DFT results

According to r2SCAN+D4, B4H4S6 in P1 has a density of 1.52 g/cm3.

According to r²SCAN, KAgO2 in Cmcm has a mass loss as O2 in the first decomposition step of 8.9 %.

According to HSE, TeI2 in P21/c has a calculated Eg^dir of 1.47 eV.

According to r2SCAN+rVV10, RbMn2AlO6 in P1 has an elastic shear modulus of 39 GPa and a Young's modulus E of 101 GPa.

At the r2SCAN+U level, Co2Nb4O13 in C2/m (spin-unpolarized) shows a ΔHf of -2.5 eV/atom.

According to r²SCAN, MgCoRuSn in F-43m has a net spin moment of 0.0 Bohr magnetons per atom.

At the r2SCAN+U level, MnNbSbO6 in P312 shows a ΔHf of -2.2 eV/atom.

At the rev-vdW-DF2 level, HgO in P4_2/ncm shows a calculated Eg^dir of 1.34 eV.

According to r2SCAN+rVV10, Sc7NCl12 in R-3 has a V/N of 21 Å³ per atom.

At the r²SCAN level, LiSr2IrO6 in I4/m shows a V/N of 12 Å³ per atom.

At the r²SCAN level, NaGeAsO5 in C2/c shows a ΔHf of -1.7 eV/atom.

According to r²SCAN, U2O2Cl5 in Cmcm has a largest site-resolved magnetic moment of 1.61 Bohr magnetons, a volume magnetization μ0M of 0.00 T and an E(lowest non-FM order) − E(FM) of -5 meV per magnetic atom.

At the vdW-DF3-opt2 level, LaOBr in R-3m shows a V/N of 24 Å³ per atom. When LaOBr (P4/nmm) is measured, the volume is 21.07 Å³/atom (diffraction).

At the r2SCAN+rVV10 level, BaMgF4 in Cmc2_1 shows an elastic shear modulus of 36 GPa and a Young's modulus E of 90 GPa. Measurements on it find a shear modulus of 33.18 GPa (orthorhombic, 293 K, Hill average of measured single-crystal constants, ultrasonic pulse).

According to DD-r2SCANH, Mg(BF4)2 in P2_1 has a calculated band gap of 15.5 eV.

According to r2SCAN+U, Co(BF4)F in C2/c has a density of 3.06 g/cm3 and a formation energy with respect to competing phases of -19 meV atom⁻¹.

According to r2SCAN+U, SrMnO2 in P6_3mc has a calculated band gap of 2.2 eV.

According to GGA-PBE, CsNbTeO6 in Imma has a ΔHf of -1.9 eV/atom.

According to r²SCAN, NaNO3 in P-1 has an elastic shear modulus of 6 GPa and a Young's modulus E of 17 GPa. Experimentally, NaNO3 (nitratine, R-3c) has a shear modulus of 12 GPa (single crystal, 298 K, isotropic average).

At the r2SCAN+rVV10 level, Tl4Pb3Se3S2 in R-3m shows an elastic shear modulus of 16 GPa and a Young's modulus E of 40 GPa.

At the r2SCAN+rVV10 level, Th2(CN2)N2 in P-1 shows a density of 8.32 g/cm3, a formation energy with respect to competing phases of 33 meV atom⁻¹ and an atomization energy per atom of 7.12 eV/atom.

According to r2SCAN+U, TaVO4 in I4_1md has a current spin polarization P (maximized over direction) of 0.0 %, a maximum altermagnetic splitting ΔE_max of 0.00 eV, an avg. altermagnetic splitting ΔE_avg of 0.000 eV and an E(lowest non-altermagnetic order) − E(lowest altermagnetic order) of -33.2 meV per magnetic atom.

At the r2SCAN+U+rVV10 level, FeF4 in R-3 shows a density of 3.43 g/cm3.

At the r2SCAN+U level, double perovskite Sr2NiReO6 shows a ΔHf of -2.4 eV/atom.

According to r²SCAN, VCo2Be in Fm-3m has a ΔHf of -0.3 eV/atom.

At the r²SCAN level, SrCu3 in P-62m shows a calculated band gap of 0.0 eV.

At the r²SCAN level, Mn2FeSbO6 in R3 shows a net spin moment of 0.5 Bohr magnetons per atom. In experiments on Mn2FeSbO6 (ilmenite-type, Fe/Sb disordered, R-3), the saturation moment per atom is 0.435 μB (ceramic, 10 K, SQUID magnetometry).

At the r2SCAN+rVV10 level, RbYbBr3 in Pnma shows a net spin moment of 0.0 Bohr magnetons per atom.

At the r²SCAN level, Heusler ScPd2Al in Fm-3m shows a density of 7.41 g/cm3, a formation energy with respect to competing phases of -44 meV atom⁻¹, an atomization energy per atom of 4.92 eV/atom and a DOS at EF of 0.46 per eV per atom.

According to r²SCAN, KZnAs in P-6m2 has a density of 3.77 g/cm3 and a formation energy with respect to competing phases of 9 meV atom⁻¹.

At the r²SCAN level, KXeTeF7 in Cmcm shows a density of 3.33 g/cm3 and an atomization energy per atom of 3.04 eV/atom.

According to r2SCAN+U, SrCrCl4 in I4/mcm has a ΔHf of -2.1 eV/atom.